With DFT-PBEsol, we obtain for CaRhAg (space group Imma) a volume of 19 Å³/atom.
Calculations on ScGaZnO4 (space group R3m) ((0001) in-plane biaxial strain of +1.5%) with rVV10 yield a volume of 12 Å³/atom.
Calculations on Sr2OsO6 (space group P-3) with DFT-HSE06 yield a volume of 13 Å³/atom.
With DFT-PBEsol, we obtain for CaSbNO2 (space group Ima2) a volume of 12 Å³/atom.
With MACE-MPA-0 (machine-learned potential), we obtain for Cr2CoAl3 (space group P4/mmm) (remark: not the ground state) a volume of 13 Å³/atom.
Calculations on ε-iron with HISS yield a volume of 9 Å³/atom. When Fe (Im-3m) is measured, the volume is 11.76 Å³/atom (298 K, diffraction).
Calculations on Nb2PtS4Se2 (space group P3m1) with rev-vdW-DF2 yield a volume of 20 Å³/atom.
With DFT-r2SCAN, we obtain for ordered In0.25Al0.75P0.75Sb0.25 (space group Pmm2) ((001) in-plane biaxial strain of -1.5%) a volume of 23 Å³/atom.
Calculations on MoPtGe (space group P21/m) with BEEF-vdW yield a volume of 16 Å³/atom.
Calculations on Nb2Au (space group P-1) with DFT-PBEsol yield a volume of 17 Å³/atom.
With optPBE-vdW, we obtain for KRuO3 (space group P2_1/m) a volume of 15 Å³/atom.
With DFT-PBEsol, we obtain for Na2LiInCl6 (space group R3) a volume of 25 Å³/atom.
With DFT-HSE06, we obtain for WPtAg (space group P4/nmm) ((001) in-plane biaxial strain of +2.4%) a volume of 16 Å³/atom.
With optPBE-vdW, we obtain for KTe (space group P63/mmc) a volume of 42 Å³/atom. Experimentally, KTe (P63/mmc) has a volume of 42.70 Å³/atom (diffraction).
Calculations on PdNiIn3 (space group P3m1) with DFT-PBEsol yield a volume of 18 Å³/atom.
Calculations on Tl2Ga2AlSb5 (space group R3m) with DFT (LDA) yield a volume of 31 Å³/atom.
Calculations on HfTiS6 (space group Pm) with rVV10 yield a volume of 20 Å³/atom.
Calculations on calcium orthostannate (space group Pbam) with AM05 yield a volume of 13 Å³/atom. When it is measured, the volume is 13.02 Å³/atom (diffraction).
With DFT-PBEsol, we obtain for ordered Cd0.5Hg0.25Zn0.25S (space group Cm) a volume of 23 Å³/atom.
With PET-OMat-S (machine-learned potential), we obtain for CuHg2AlSe4 (space group I-42m) a volume of 26 Å³/atom.
With GFN1-xTB (tight binding), we obtain for 15R-SiC (space group R3m) (at 10 GPa) a volume of 11 Å³/atom. As measured, SiC (P3m1) at ambient pressure has a volume of 10.34 Å³/atom (diffraction).
With GAM, we obtain for Cd4Se3S (space group Amm2) a volume of 32 Å³/atom.
Calculations on ZnAl2Se4 (space group P-42m) (-0.75% uniaxial strain along [110]) with DFT-HSE06 yield a volume of 24 Å³/atom. Experiment gives unstrained ZnAl2Se4 (I-4) a volume of 23.58 Å³/atom (diffraction).
With DFT-PBEsol, we obtain for ordered Mg0.4Cd0.4Hg0.2Te (space group Imm2) ((100) in-plane biaxial strain of -1.6%) a volume of 33 Å³/atom.
With DFT (LDA), we obtain for half-Heusler LiZnAs (space group F-43m) a volume of 16 Å³/atom.
With PET-MAD-S 1.6 (machine-learned potential), we obtain for RbAlTe2 (space group I4/mcm) a volume of 35 Å³/atom.
Calculations on PbSn2Te3 (space group P-3m1) with DFT (LDA) yield a volume of 31 Å³/atom.
Calculations on Ti2PtPdGa2 (space group P-6m2) with PET-OMAD-S (machine-learned potential) yield a volume of 15 Å³/atom.
Calculations on PtCd2 (space group Fm-3m) with r2SCAN+SOC yield a volume of 22 Å³/atom.
Calculations on HfNi2Si2 (space group I4/mmm) with MACE-MPA-0 (machine-learned potential) yield a volume of 14 Å³/atom.
Calculations on Mn3Co4Ge (space group I4/mmm) ((100) in-plane biaxial strain of +1.6%) with DFT-HSE06 (remark: doubtful) yield a volume of 13 Å³/atom.
Calculations on Pt3Cd (space group Pm-3m) with SG4 yield a volume of 16 Å³/atom.